Calculated properties

With r2SCAN, against HSE06's band edges, we obtain for a Znᵢ center in monoclinic Cu₂GeS₃ a defect's donor level, below the conduction-band bottom of 0.84 eV and a defect's deepest level, from the nearer band edge of 0.35 eV. Calculations on Tb₂Pt₆Al in C2/m with r2SCAN+rVV10 yield a shear modulus of 60 GPa and a Young's modulus of 162 GPa. Calculations on CuCrAs₂Se₆ in C2 with DFT-HSE06 yield a calculated least direct gap of 1.26 eV. Calculations on Ba₂MgMoO₆ in Fm3̄m with DFT-HSE06 yield a calculated band gap of 3.5 eV. In experiments on it, the band gap is 2.7 eV (powder, diffuse reflectance). With a hydrogen-like model (on r2SCAN+rVV10's band mass), we obtain for a F_O center in Ba₄Bi₂O in I4mm (remark: a hydrogen-like estimate) a defect's donor level by HSE06, below the conduction-band bottom of 0.01 eV and a defect's deepest level by HSE06, from the nearer band edge of 0.01 eV. Calculations on Mg₅CdS₆ in P31m with DFT-HSE06 yield a calculated band gap of 4.1 eV. With DFT-r2SCAN, we obtain for a neutral v_Zn center in CdZn₇S₈ in F4̄3m (Zn-rich) a defect formation energy of 4.6 eV. Calculations on SnSO₄ in P1̄ with DFT-HSE06 yield a calculated band gap of 4.5 eV. Calculations on defect chalcopyrite ZnIn₂Se₄ (101) with DFT-r2SCAN (remark: may be polar) yield a surface energy of 0.5 J/m². With DFT-r2SCAN, we obtain for Co7Pt in Fm-3m a shear modulus of 100 GPa and a Young's modulus of 260 GPa. Calculations on CaAl2Sb2O7 in R32 with DFT-HSE06 yield a calculated least direct gap of 4.65 eV. With r2SCAN+U+rVV10, we obtain for rhombohedral BiFeO₃ (112̄0) a surface energy of 1.4 J/m².